Mn2SbAs in P-6m2; PBE; volume: 18.1 A^3/atom
GeSi3 in R3m, +1.5% biaxial strain in the (0001) plane; GW (G0W0 from PBE); calculated VBM–CBM gap: 0.97 eV
Ni-Fe compound NiFe in P4/nmm, no. 129, optimized starting from the Cmma phase; EAM (force field) (remark: doubtful: it relaxed to a cell whose proportions differ from the given one's by over 8%); volume: 10.7 A^3/atom; vs experiment: NiFe (P4/mmm): volume 11.49 Å³/atom (diffraction)
CrMoO5S in Pm, no. 6, (001) biaxial strain, ε_∥ = -1.5%, ε_⊥ = 0; PBE+D3(BJ); lowest zone-center optical phonon frequency (negative if imaginary): 30.13 cm^-1
Lu-Ni-Sn compound LuNi4Sn in F-43m, no. 216, (001) biaxial strain, ε_∥ = +1%, ε_⊥ = 0; PBEsol; density of states N(E) averaged over approximately E_F ± 0.2 eV: 0.864 states/eV per atom; elastic strain energy: 2.760 meV atom⁻¹; average in-plane normal stress (+ tensile, − compressive): 3.313 GPa
Cu-In-Sn compound Cu4In3Sn in Pmm2, no. 25, ε = +2.4% along [001], all other strain components zero; r2SCAN; nearest-neighbor distance averaged over all atoms: 2.662 Å; shortest bond length from Sn to its first coordination sphere: 2.786 Å; distance from Sn to its farthest first-shell neighbor: 2.822 Å
GeSi2C3 in P3m1, no. 156; PBE; G_VRH: 169.3 GPa; isotropic Young's modulus in the Voigt–Reuss–Hill (VRH) scheme: 395.8 GPa; C11: 454.9 GPa; C12: 87.80 GPa; C13: 54.56 GPa
zinc-blende ZnS in F-43m, no. 216; PBE+D3(BJ); volume: 19.8 A^3/atom; vs experiment: volume 19.78 Å³/atom (diffraction)
MgCrFe4O8 in Imm2; PBE+U; net magnetic moment μ: 0.29 μB per atom
Lu2GaAlO6 (lutetium gallium aluminum oxide) in R3, no. 146; PBEsol; volume: 10.5 A^3/atom
NaAgFeO2 in Cmc21; PBE+U; formation enthalpy: -1.12 eV per atom
Rb2SiF6 in Fm-3m, no. 225, under uniaxial strain of -1% in the [111] direction; PBEsol; elastic strain energy: 0.138 meV atom⁻¹; σ (uniaxial, tension positive): -0.211 GPa
fcc Co; PBEsol; total DOS at the Fermi energy: 1.185 states/eV per atom; mean carrier speed at the Fermi energy: 3.748 10⁵ m/s; spin polarisation of the electronic states near the Fermi level: -74.70 %; G_VRH: 116.9 GPa; isotropic Young's modulus in the Voigt–Reuss–Hill (VRH) scheme: 302.2 GPa; C44: 167.1 GPa; vs experiment: Young's modulus 199.7 GPa (β (fcc), 298 K), C44 92 GPa (298 K); Co (P63/mmc): shear modulus 79.3 GPa
Cr4MnFeB4 (chromium manganese iron boride) in P4/m, no. 83; r2SCAN; calculated VBM–CBM gap: 0.00 eV
Ni2PCl in P4mm, no. 99; LDA; volume: 15.0 A^3/atom
Pt3Ga7 in Im-3m; r2SCAN; volume: 17.0 A^3/atom